Calculated properties

Formula  Symmetry  Functional  Bulk elastic modulus [GPa]  measured
Ir  Fm-3m, cubic  DFT (r2SCAN)  377  Ir (fcc, Fm-3m): bulk modulus = 383 GPa (powder, 300 K, diamond-anvil cell x-ray diffraction)
MoC  P-6m2, hexagonal  DFT (r2SCAN)  365  -